Q: What does DFT (r2SCAN) give for ordered Ga₀.₈Al₀.₂As (space group Imm2) (uniaxial strain ε = -2.25% along [100])?
A: The calculated bandgap energy is 1.09 eV.
Experiment gives Ga0.8Al0.2As (alloy, F-43m) a band gap of 1.76 eV (film, low temperature, -400 mV bias, photocurrent onset).

Task: estimate the PET-OMat-S (machine-learned potential) result for cubic BTO (biaxially strained by -1% in the (001) plane).
Answer: min. optical phonon freq. at Γ (imag. as negative) -268.0 cm-1

Task: estimate the DFT (LDA) result for Sn₂NiCu₃Ag₂ (space group R3m) (pressurized to 1.5 GPa).
Answer: density of states within about 0.2 eV of the Fermi energy 0.345 states/eV per atom

Q: What does hybrid DFT (HSE06) give for cubic hafnium pyrovanadate (space group Pa3̄) (+2.4% biaxial strain in (111), no Poisson relaxation)?
A: The calculated bandgap energy is 3.93 eV.

Q: What does DFT-PBEsol give for nickel chromate (space group Cmcm) (uniaxial strain ε = -1% along [100])?
A: The V/N is 11.1 Å³/atom.
Experiment gives unstrained NiCrO4 (Cmcm) a volume of 11.51 Å³/atom (diffraction).

Task: estimate the DFT-PBEsol result for ordered W₀.₅Mo₀.₅Si₂ (space group Cmme) (biaxially strained by -2% in the (010) plane).
Answer: V/N 12.9 Å³/atom

Task: estimate the DFT-PBE result for MnKSb (space group P4/nmm).
Answer: V/N 29.0 Å³/atom
When it is measured, the volume is 29.00 Å³/atom (diffraction).

Q: What does PBE+U give for IrMnSr₃O₆ (space group R3̄c)?
A: The highest spin magnetic moment among all atomic sites is 4.510 μ_B.

Task: estimate the WC result for Ni₅PdFeMn (space group P4/mmm) (remark: doubtful).
Answer: density of states within about 0.2 eV of the Fermi energy 0.695 states/eV per atom and near-EF spin polarization -36.26 %

Task: estimate the DFT-PBEsol result for ordered In₀.₅Ga₀.₅Sb₀.₅As₀.₅ (space group R3m).
Answer: formation energy per atom -0.08 eV per atom

Task: estimate the DFT-PBEsol result for GaSc₂N₃ (space group P3̄m1).
Answer: min. optical phonon freq. at Γ (imag. as negative) 119.3 cm-1 and average ε∞ 9.710

Task: estimate the DFT (r2SCAN) result for pretulite (scandium phosphate) (uniaxial strain ε = -1.5% along [110]).
Answer: calculated lowest direct band-gap energy E_dir 5.575 eV